With PBE0@PBE, we obtain for LiSbS₂ (R3̄m) (+2% uniaxial strain along [11-20]) a computed E_g of 1.95 eV.
Calculations on CaCN2 (R-3m) (+0.5% biaxial strain in the (0001) plane) with DFT-r2SCAN yield a computed smallest valence-to-conduction band gap at the same k-point of 4.810 eV.
Calculations on hexagonal YPdAl with DFT-PBE (remark: doubtful: it includes the strain energy of another functional's geometry) yield an enthalpy of formation of -0.87 eV per atom.
Calculations on a sheet of Zr2SSe3 with DFT-r2SCAN yield an electron affinity (EA) of 5.57 eV.
Calculations on MnP-type nickel germanide with DFT-PBE yield a mean atomic volume of 13.7 Å^3/atom. In the lab, it shows a volume of 13.40 Å³/atom (diffraction).
Calculations on TiNbC₂ (titanium niobium carbide) (P4/mmm) with DFT-PBE yield a wavenumber of the lowest-lying optical phonon at the Brillouin zone centre (negative if imaginary) of 258.4 cm⁻¹.
Calculations on a sheet of NbSe2 (+0.5% uniaxial strain in its plane, at right angles to a shortest lattice vector) with PW91 yield a N(E) within ~0.2 eV of E_F of 0.918 states/eV per atom.
Calculations on Li2ScYS4 (C2/m) (on the lattice of Li2ScBiS4) with DFT-PBEsol yield a computed E_g of 1.65 eV.
With DFT-PBE, we obtain for orthorhombic iron ditelluride (-3% uniaxial strain along [010]) a lattice parameter along the a axis of 5.296 angstrom, a b of 6.070 angstrom, a unit cell dimension c of 3.907 angstrom, a density ρ of 8.226 g cm⁻³, a nearest-neighbor distance averaged over all atoms of 2.512 angstrom and a shortest Te nearest-neighbour distance of 2.512 angstrom. As measured, FeTe2 (ε, oP6, Pnnm) has a = 5.26 Å (on the paper's own axes). As measured, unstrained FeTe2 (frohbergite, Pnnm) has a density of 8.092 g/cm³ (298 K, X-ray cell volume).
Calculations on Ba₂ZrSnO₆ (barium zirconium tin oxide) (P4/mmm) (+2.4% biaxial strain in the (110) plane) with DFT-PBEsol yield a wavenumber of the lowest-lying optical phonon at the Brillouin zone centre (negative if imaginary) of 64.02 cm⁻¹, a relative permittivity ε_r (electronic contribution, averaged over directions) of 4.740 and a polarization-averaged long-wavelength refractive index of 2.177.
Calculations on ZrSi3O8 (C2) (+1.5% shear strain between [010] and [100]) with rigid-ion Morse (force field) yield a stress in shear of -0.148 GPa.
Calculations on SrCaC2O6 (Pmc21) (+0.75% biaxial strain in the (001) plane) with DFT-r2SCAN yield a m_e* of 1.04 m_e.